According to DFT (PBE), tetragonal NbNiAl2 in I-4m2 (on the lattice of NbRuAl2) has an average DOS within approximately ±0.2 eV of the Fermi level of 0.869 states/eV per atom, an average band velocity magnitude at E_F of 2.697 10⁵ m/s and a maximum spin magnetic moment on a single atom of 0.000 Bohr magnetons.

According to DFT (PBEsol), rhombohedral Mg2LaSbO6 in R-3 has a calculated bandgap of 3.4 eV.

At the DFT-LDA level, rhombohedral InGaO3 in R-3 (+3.6% biaxial strain in the (0001) plane) shows a ΔE vs. the undeformed cell of 33.19 meV atom⁻¹ and an average in-plane normal stress (+ tensile, − compressive) of 12.96 GPa.

According to r2SCAN meta-GGA, TiVSi2 in Immm has a calculated bandgap of 0.0 eV.

At the WC level, cubic Zn4VN4 in P-43m shows a magnetic moment of 0.1 μB per atom.

At the DFT-LDA level, tetragonal ordered NaMnAs0.5Sb0.5 in P4mm (-2.25% biaxial strain in the (001) plane) shows a calculated bandgap of 0.2 eV.

According to PBEsol0, hexagonal MoSeTe in P6_3mc (+1.6% biaxial strain in the (0001) plane, other dimensions held) has a calculated bandgap of 1.7 eV.

At the DFT (PBEsol) level, monoclinic ordered Hf0.5Ti0.5WSi2 in Pm (+1% biaxial strain in the (001) plane) shows an average DOS within approximately ±0.2 eV of the Fermi level of 0.319 states/eV per atom, a ΔE vs. the undeformed cell of 2.834 meV atom⁻¹ and an average in-plane normal stress (+ tensile, − compressive) of 3.309 GPa.

At the PET-OMat-S (machine-learned potential) level, orthorhombic TiCoSi in Pnma shows a volume per atom of 13 Å³/atom.

At the r2SCAN meta-GGA level, rhombohedral BiBPAs in R3m shows a ΔE_f of 0.3 eV/atom.

According to PET-OMat-S (machine-learned potential), rhombohedral TiMo4 in R-3m has a volume per atom of 16 Å³/atom.

At the DFT (PBEsol) level, hexagonal TaZr2C3 in P-6m2 shows a volume per atom of 14 Å³/atom.

According to DFT (PBEsol), a two-dimensional structure of SnO (tin(II) oxide) (+4% biaxial strain in its plane) has an average nearest-neighbor distance of 2.266 Å, a distance between the outermost atomic planes of 2.251 Å, a minimum first-shell distance around O of 2.266 Å and a maximum distance from O to its first-shell neighbors of 2.266 Å.

According to DFT (PBEsol), hexagonal Cu2ScAlO4 in P-6m2 (+1.5% biaxial strain in the (11-20) plane) has an average electron effective mass of 0.63 m0.

At the DFT (PBEsol) level, Zr2CIn MAX phase shows an average DOS within approximately ±0.2 eV of the Fermi level of 0.282 states/eV per atom, a Voigt–Reuss–Hill shear modulus of 89.08 GPa, a polycrystalline Young's modulus (Hill) of 217.2 GPa, an elastic constant C11 of 265.9 GPa, an elastic constant C12 of 68.90 GPa and an elastic constant C13 of 65.21 GPa.

At the DFT (PBEsol) level, monoclinic Fe7Rh4Ni3 in Pm shows a magnetic moment of 1.5 μB per atom.

According to PBE+D3(BJ), orthorhombic NbW2MoSe8 in Imm2 (+2.25% biaxial strain in the (010) plane) has a ΔE vs. the undeformed cell of 12.79 meV atom⁻¹ and an average in-plane normal stress (+ tensile, − compressive) of 4.502 GPa.

At the rVV10 level, tetragonal Pb2TiSnO6 in P4mm shows a Voigt–Reuss–Hill shear modulus of 35.97 GPa, a polycrystalline Young's modulus (Hill) of 92.96 GPa, an elastic constant C11 of 190.8 GPa, an elastic constant C12 of 101.2 GPa and an elastic constant C13 of 67.42 GPa.

In experiments on CaZn2Ge2 (I4/mmm), the volume is 19.23 Å³/atom (diffraction). According to DFT (PBE), tetragonal CaZn2Ge2 in P4/nmm has a volume per atom of 20 Å³/atom.

According to LAK, Sn2GeSi5 in Cmm2 has a volume per atom of 25 Å³/atom.

According to DFT (PBE), trigonal BeZnSeTe in P3m1 (+1.5% biaxial strain in the (0001) plane, other dimensions held) (remark: doubtful) has a static dielectric constant of 10.

According to WC, orthorhombic NiCu in Cmmm has a ΔE_f of 0.1 eV/atom.

At the DFT (PBEsol) level, trigonal GeNbCSn in P3m1 shows a volume per atom of 18 Å³/atom.

According to SevenNet-l3i5 (machine-learned potential), CaPbTi2O5Te in Amm2 has a lowest zone-center optical phonon frequency (negative if imaginary) of 39.90 cm⁻¹.